First-principles data

Q: What does DFT (PBE) give for Zn₆Se₂STe₃ in #157?
A: The electron band mass is 0.09 m_e.

Task: estimate the DFT (PBEsol) result for the (110) surface of diamond (C) (H-passivated thin film, t = 7.5 Å).
Answer: ionization potential (IP) 3.21 eV

Task: estimate the DFT (PBE) result for the (101̄0) surface of MgNiO₂ in #166 (5.2 Å thick film).
Answer: work function Φ 4.74 eV

Q: What does hybrid DFT (HSE06) give for SnSi₃CGe₃ in #8 (remark: doubtful: the step to a band edge, which was taken from another method's bands, may not hold here)?
A: The calculated minimum direct band gap is 0.671 eV.

Task: estimate the DFT (PBEsol) result for the (001) surface of rock-salt SnSb in #225 (9.1 Å thick film).
Answer: mean nearest-neighbour distance 2.981 Å, slab thickness d between the centres of the outermost atoms 6.029 Å and minimum distance between any two atoms 2.947 Å

Q: What does CHGNet 0.3.0 (machine-learned potential) give for the (001) surface of GaNbO4 in C2/m (12.6 Å film)?
A: The surface energy per unit area is 0.38 J/m².

Task: estimate the DFT (PBE) result for LiCaCu₄ in #65 (+0.5% biaxial strain in the (100) plane ({11-20} of the parent hexagonal lattice)).
Answer: mean density of states in a window of roughly ±0.4 eV centred on EF 0.393 states/eV per atom

Task: estimate the HSE03 result for the (101̄0) surface of Pb₃S₂Se in #164 (14.6 Å thick film).
Answer: electron affinity χ 3.87 eV

Task: estimate the DFT (PBEsol) result for the (100) surface of MnZnF₂Cl₂ in #65 (6.8 Å thick film).
Answer: net magnetic moment μ 0.83 Bohr magnetons per atom

Task: estimate the DFT (r2SCAN) result for the (110) surface of L10 NiCu (7.0 Å thick film).
Answer: calculated E_gap 0.00 eV

Task: estimate the DFT (r2SCAN) result for neutral interstitial F in Rb₂IrF₆ in #164 (27-site supercell).
Answer: total magnetic moment per cell 2 Bohr magnetons and maximum site-projected spin moment 0.528 Bohr magnetons

Task: estimate the DFT (PBE) result for the (0001) surface of alpha-quartz SiO2 in P3121 (9.2 Å film).
Answer: surface energy per unit area 2.17 J/m²
When SiO2 (quartz, P3121) is measured, the mean surface energy is 0.78 J/m² (powder).

Task: estimate the DFT (PBEsol) result for MgSn2Br6 in P-31m.
Answer: directional harmonic mean hole mass ⟨1/mh*⟩⁻¹ 0.504 m_e, isotropic shear modulus μ (Hill approximation) 10.79 GPa, E_VRH 29.18 GPa, elastic stiffness constant C11 43.55 GPa, elastic stiffness constant C12 26.16 GPa and elastic stiffness constant C13 28.20 GPa

Q: What does DFT-LDA give for a sheet of ReVS3Te in Pmn21 (1 layer) (remark: doubtful)?
A: The electron affinity χ is 4.00 eV.

Task: estimate the DFT (PBEsol) result for the (001) surface of CdSe in #225 (17.2 Å thick film) (remark: doubtful).
Answer: mean density of states in a window of roughly ±0.2 eV centred on EF 0.211 states/eV per atom

Task: estimate the DFT (r2SCAN) result for Y₂Sc₂AlInN₆ in #8.
Answer: formation enthalpy -1.51 eV/atom

Q: What does DFT (PBE) give for Cu-site Pb in K₅CuSb₂ in #166 (+1.2% biaxial strain in the (0001) plane (indexed on the ordered cell), 14.3% Pb doping)?
A: The total magnetic moment per cell is 1 Bohr magnetons and the maximum site-projected spin moment is 0.517 Bohr magnetons.

Q: What does PET-MAD-S 1.6 (machine-learned potential) give for the (112̄0) surface of CuInSSe in #156 (6.0 Å thick film)?
A: The surface energy per unit area is 0.36 J/m².

Task: estimate the vdW-DF-C09 result for the (010) surface of HfZr₂TiN₂ in #38 (3.8 Å thick film).
Answer: work function Φ 2.99 eV

Q: What does PBE+D3(BJ) give for InGaSe₂ in #160?
A: The atomic volume is 26.6 A^3/atom.

Q: What does DFT (r2SCAN) give for the (101̄0) surface of wurtzite MgS (3.5 Å thick film)?
A: The surface energy per unit area is 0.50 J/m².

Q: What does HSE06@PBE give for inverse spinel Cd₂SnO₄ in #74?
A: The calculated E_gap is 1.78 eV.

Task: estimate the HSE06@PBE result for a neutral Br vacancy in Li2BrI in P3m1 (36-atom cell).
Answer: calculated largest spacing between adjacent energy levels near the Fermi level 2.841 eV, calculated energy separation between the highest filled and lowest empty states 1.120 eV, total magnetic moment per cell 1 Bohr magnetons and maximum site-projected spin moment 0.027 Bohr magnetons

Task: estimate the DFT (r2SCAN) result for the (010) surface of Pt₃NiSi₄ in #11 (5.3 Å thick film).
Answer: mean nearest-neighbour distance 2.315 Å, slab thickness d between the centres of the outermost atoms 3.539 Å and minimum distance between any two atoms 2.213 Å

Q: What does RPBE give for K₂ReI₃Cl₃ in #42 (remark: doubtful: it includes the strain energy of another functional's geometry)?
A: The energy of mixing ΔE_mix (reference states: K₂ReI₆ and K₂ReCl₆, both in space group Fm3̄m) is 18.10 meV atom⁻¹.

Q: What does MACE-MPA-0 (machine-learned potential) give for austenite (Fe) (remark: not the ground state)?
A: The atomic volume is 10.3 A^3/atom.
In experiments on Fe (Fm-3m), the volume is 11.58 Å³/atom (diffraction).

Task: estimate the PBEsol+D3(BJ) result for O-site N (next to 2 Sn and 1 Zn) in ZnSnO₃ in #12 (16.7% N doping).
Answer: total magnetic moment per cell 1 Bohr magnetons and maximum site-projected spin moment 0.282 Bohr magnetons

Task: estimate the DFT (PBEsol) result for NaNbO3 in R3c.
Answer: mass per unit volume 4.567 g/cc, mean nearest-neighbour distance 1.998 Å, lattice parameter a 5.489 Å, c-axis length 13.70 Å and average bond length from Na to its 6 closest atoms 2.478 Å
In experiments on NaNbO3 (R3c), a = 5.481, c = 13.685 Å (12 K, neutron powder diffraction). In experiments on NaNbO3 (orthorhombic, Pbcm), the density is 4.55 g/cm³.

Task: estimate the DFT (r2SCAN) result for InGa₂Al₃P₆ in #8.
Answer: electron band mass 0.28 m_e

Task: estimate the DFT (PBE) result for the (11-20) surface of ScAlN2 in R-3m (9.2 Å film).
Answer: electron affinity χ 2.81 eV

Task: estimate the rev-vdW-DF2 result for neutral antisite Mo on the S sublattice (next to 3 Mo) in TaMoS₄ in #187 (24-site supercell).
Answer: avg. 1NN radial relaxation around the defect (+ outward, − inward) -0.159 Å and greatest distance moved by any host atom 0.282 Å

Q: What does DFT-LDA give for a sheet of γ-InSe in R3m (2 layers)?
A: The energy of cleavage is 0.17 J/m².